Simulation summary

orthorhombic CaCl₂ (space group No. 58) by DFT (LDA) => theoretical band gap 5.06 eV [experimental value: band gap = 10.5 eV (single crystal, XPS and quantum yield)]
trigonal MgCd₂Hg₃Te₆ (space group No. 156) by SevenNet-l3i5 (machine-learned potential) => formation energy -0.39 eV/atom
orthorhombic GaTa (space group No. 65) by rSCAN => density of states within about 0.2 eV of the Fermi level 0.357 states/eV per atom, mean Fermi velocity 6.085 10⁵ m/s
CaF2-type NiSi₂ by AM05 => density of states within about 0.2 eV of the Fermi level 0.289 states/eV per atom, mean Fermi velocity 6.702 10⁵ m/s
Co (space group Im-3m) by DFT-r2SCAN => density of states within about 0.2 eV of the Fermi level 0.948 states/eV per atom, mean Fermi velocity 4.946 10⁵ m/s, spin polarisation near the Fermi level -72.35 %, largest spin moment on one atom 1.951 μB [experimental value: Co (Im-3m): ordered moment = 1.7 μB (film, for Co)]
rhombohedral InAlO₃ (space group No. 161) by SevenNet-0 (machine-learned potential) => volume 10.6 Å³/atom
trigonal HfZr₂CN₂ (space group No. 156), biaxial ε_∥ = -2%, (112̄0) plane by PBE+rVV10L => density of states within about 0.2 eV of the Fermi level 0.283 states/eV per atom
anti-CdI2-type Ti₂O, biaxially strained by +1.5% in the (0001) plane, cell otherwise fixed by DFT-PBE => theoretical band gap 0.00 eV
rhombohedral RbNdTe₂ (space group No. 166) by DFT-PBEsol => volume 38.0 Å³/atom [experimental value: volume = 38.70 Å³/atom (diffraction)]
WMoTe₄, 2D slab, +1.6% equibiaxial in-plane strain by DFT-PBEsol => ionization potential 4.90 eV
rhombohedral Li₂SbAsO₆ (space group No. 148), R3̄ configuration, 100% heteroatomic pairs by SevenNet-l3i5 (machine-learned potential) => highest zone-centre vibration of the computed cell 690.4 cm⁻¹, energy relative to the R3 order 0.126 meV/atom
monoclinic SnSiGe₂ (space group No. 6) by DFT-PBE => volume 25.7 Å³/atom